First-principles data

* HfTa2Te2 in I4mm: r2SCAN+rVV10 formation energy -0.46 eV/atom
* tetragonal CsFe₂P₂ in I4/mmm, #139: r2SCAN+rVV10 volume 21.5 Å³/atom
* tetragonal K₂CuTaO₄ in P4/mmm, #123: r²SCAN magnetic moment 0.00 μB/atom
* trigonal Hf₄CN₂S₂ in P3̄m1, #164: r2SCAN+rVV10 magnetic moment 0.00 μB/atom
* hexagonal ZrRuSi in P6̄2m, #189: r2SCAN+rVV10 highest plasma frequency 6.39 eV, ratio of the highest to the middle plasma frequency 3.0
* hexagonal YAg₃Zn₂ in P6/mmm, #191: r²SCAN volume 18.9 Å³/atom
* tetragonal CaPt₂Ga₂ in I4/mmm, #139, wavelength: 633, thickness: 10: GGA-PBEsol mean absorption of a small sphere in water from 400 to 700 nm 26.2 μm² per μm³, mean absorption of a small sphere in water from 700 to 1350 nm 4.1 μm² per μm³, mean ε2 of the transitions between bands from 800 to 2500 nm 33.5
* orthorhombic Dy₃Hg₂ZnSn₂ in Cmcm, #63: r²SCAN volume 24.1 Å³/atom
* rhombohedral MgAl₃Te₄I in R3m, #160, carriers: electrons: derived from a calculation of masses (PBEsol's bands fitted to HSE06's, with spin-orbit coupling) limited density-of-states mass of the electrons in HSE06 1.52 mₑ
* rock-salt AgBr: r²SCAN (remark: without LO-TO splitting) highest zone-center phonon 82 cm-1 [observed: highest zone-centre phonon 79 cm⁻¹ (290 K, far-infrared reflection)]
* trigonal Sr₂Ca₄N₃Cl₃ in P3̄m1, #164: HSE theoretical least direct gap 3.21 eV
* orthorhombic CsSrBr₃ in Pnma, #62: r2SCAN+rVV10 static dielectric constant 6.6